Compound, Space group, Case, Theory, Remark, Result, measured
ordered Zn0.2Hg0.8Se0.4Te0.6, C2/m, -, DFT-r2SCAN, -, DOS within ~0.2 eV of EF 0.450 states/eV per atom, -
ordered HgS0.25Se0.25Te0.5, C2/m, -, optB86b-vdW, doubtful: it includes the strain energy of another functional's geometry, formation enthalpy -0.04 eV/atom, -
TiNbRh6Pb4, Cmmm, -, optB88-vdW, -, DOS within ~0.4 eV of EF 0.766 states/eV per atom, -
VCu, P4/mmm, -, PET-OMat-S (machine-learned potential), -, cell volume per atom 12.6 A^3/atom, -
TiSb, P213, -, DFT-PBEsol, -, cell volume per atom 19.0 A^3/atom, TiSb (P63/mmc): volume 22.91 Å³/atom (diffraction)
IrTl2BiO8, Cmmm, -, SCAN+rVV10, -, DOS within ~0.4 eV of EF 0.147 states/eV per atom; spin polarisation in the vicinity of the Fermi level 34.04 %; max. atomic spin moment ms 1.046 μ_B, -
Nb2Pd7, C2/m, -, DFT-r2SCAN, -, first-shell ⟨d⟩ at the Pd site 2.806 Å, -
NbWMn2, P4/mmm, P4/mmm order with 67% unlike pairs, DFT-PBEsol, -, longitudinal sound speed in the polycrystalline material 5.788 km/s; polycrystalline shear wave velocity 2.790 km/s; elastic Debye temperature θD 393.0 K, -